DFT results

Task: estimate the r2SCAN result for the (10$\bar{1}$1) facet of hexagonal NbB$_2$ (film thickness 12.5 Å).
Answer: density of states within about 0.2 eV of the Fermi level 0.253 states/eV per atom

Task: estimate the PBE result for TaNbN in Cm (remark: doubtful: it includes the strain energy of another functional's geometry).
Answer: energy of formation -1.0 eV per atom

Q: What does LDA give for the (100) facet of perovskite MgGeO$_3$ (film thickness 10.3 Å)?
A: The ionization potential is 6.7 eV.

Q: What does PBEsol give for a neutral missing Si atom (site 3 of 4) in SiGe in Pm (32-atom simulation cell, Ge-rich chemical potentials) (remark: doubtful)?
A: The defect formation energy is 2.3 eV.

Q: What does PBE give for a (001) thin film of SnGeO$_4$ (~8 Å thick ({101} of the parent tetragonal lattice), outermost O replaced by S)?
A: The electron affinity is 5.7 eV.

Task: estimate the PET-MAD-S 1.6 (machine-learned potential) result for a neutral Zr vacancy in ZrTe in P-6m2 (36-atom cell, Te-rich).
Answer: defect formation energy -1.1 eV

Task: estimate the LDA result for the (11$\bar{2}$0) facet of CdHgSeTe in P3m1 (film thickness 6.7 Å).
Answer: ionization potential 5.7 eV

Task: estimate the PBEsol result for the (10-10) surface of ZrN in P63/mmc (11.0 Å film).
Answer: density of states within about 0.2 eV of the Fermi level 0.394 states/eV per atom

Q: What does PBEsol give for Na3In2CoO6 in C2/m?
A: The mean distance from Co to its 6 nearest neighbours is 1.969 Å and the mean distance from In to its 6 nearest neighbours is 2.195 Å.

Q: What does PBE+D3(BJ) give for an atomically thin sheet of Bi$_2$BrI$_5$ (remark: doubtful)?
A: The electron affinity is 3.9 eV.

Task: estimate the r2SCAN result for Zr2InC MAX phase in P63/mmc.
Answer: lattice constant a 3.364 Å and lattice constant c 15.04 Å
Measurements on it find a = 3.349 Å (powder, X-ray diffraction).

Q: What does PBEsol give for GaAlAs$_2$ in Pmc2$_1$?
A: The energy of formation is -0.4 eV per atom.

Q: What does PBEsol give for the (11$\bar{2}$0) facet of Li$_2$CdZnP$_2$ in R3m (film thickness 6.3 Å) (remark: doubtful: it includes the strain energy of another functional's geometry)?
A: The surface energy is 0.7 J/m².

Task: estimate the PBE result for a neutral missing Y atom (site 3 of 3) in Y$_3$Sc$_4$InN$_8$ in Pm (32 atoms/cell) (remark: doubtful: the moment doesn't fit the electron count, so bands are partly filled on this k-mesh).
Answer: net spin moment of the cell 2.456 μB and largest spin moment on one atom 0.355 μB

Q: What does PW91 give for a (110) thin film of NiFe (approximately 9 Å thick, {100} in cubic notation, with aluminum replacing the outermost iron)?
A: The net moment is 0.9 μB per atom.

Task: estimate the PBEsol result for the (11-20) surface of MgZnO2 in R-3m (9.0 Å film).
Answer: calculated band gap 1.2 eV
As measured, Mg0.5Zn0.5O (alloy) has a band gap of 4.5 eV (film, metastable solid solution).

Task: estimate the PBE result for the (100) facet of BeCdSn$_2$P$_4$ in I$\bar{4}$ (film thickness 8.5 Å).
Answer: electron affinity 4.1 eV

Q: What does PBE give for the (110) facet of LuNiZnIn in F$\bar{4}$3m (film thickness 9.1 Å)?
A: The work function is 4.0 eV.

Q: What does PBEsol give for CaAl$_2$ in I4$_1$/amd?
A: The volume is 21 Å³ per atom.
Measurements on CaAl2 (Fd-3m) find a volume of 21.49 Å³/atom (diffraction).

Q: What does r2SCAN give for Sn2GeSeTe2 in P3m1?
A: The calculated widest gap near the Fermi level is 0.531 eV and the calculated gap between filled and empty levels is 0.531 eV.

Task: estimate the r2SCAN result for H substituting for O (site 3 of 4) in KRbAl2Ge2O8 in P3 (12.5% H).
Answer: net spin moment of the cell 1 μB and largest spin moment on one atom 0.303 μB

Q: What does PBEsol give for the (001) surface of RuO2 in Pa-3 (9.6 Å film)?
A: The work function is 5.1 eV.
In experiments on RuO2 (P42/mnm), the work function is 4.9 eV.

Q: What does PBEsol give for the (100) facet of V$_3$RuCo$_2$Si$_3$ in Imm2 (film thickness 5.8 Å)?
A: The work function is 4.5 eV.

Task: estimate the PET-OMAD-S (machine-learned potential) result for the (110) facet of HfTi$_3$N$_4$ in P4/mmm (film thickness 4.3 Å).
Answer: surface energy 1.4 J/m²

Q: What does PBE+D3(BJ) give for Hf$_3$S$_4$Se$_2$ in C2/m (remark: doubtful)?
A: The mean electron mass is 0.50 electron masses.

Q: What does PBEsol give for Ga substituting for Si (site 7 of 8) in Si4GeC in Pm (1 in 24) (remark: doubtful)?
A: The density of states within about 0.4 eV of the Fermi level is 0.185 states/eV per atom.

Task: estimate the r2SCAN result for the (010) facet of Zr$_2$NbCN$_2$ in Imm2 (film thickness 6.8 Å).
Answer: surface energy 1.5 J/m²

Q: What does LDA give for a neutral O interstitial in ilmenite CdSnO3 in R-3 (40-atom cell)?
A: The largest shift of a host atom is 0.721 Å.

Task: estimate the PBE result for the (001) surface of Ni3Al4 in C2/m (4.6 Å film).
Answer: surface energy 1.3 J/m²

Q: What does r2SCAN give for Ge on the As site in Ag$_3$AsS$_4$ in P$\bar{4}$3m (site fraction 1/4)?
A: The substitution energy is -1.0 eV.

Q: What does rev-vdW-DF2 give for an atomically thin sheet of alpha-PtO$_2$ in P$\bar{3}$m1 (3 ML)?
A: The mean electron mass is 0.98 electron masses.

Task: estimate the MACE-MPA-0 (machine-learned potential) result for As$_2$O$_3$ in Fdd2 (remark: doubtful: it includes the strain energy of another functional's geometry).
Answer: energy of formation -1.3 eV per atom
Experiment gives As2O3 (phase not stated) a formation enthalpy of -656.8 kJ/mol, or -1.361 eV/atom.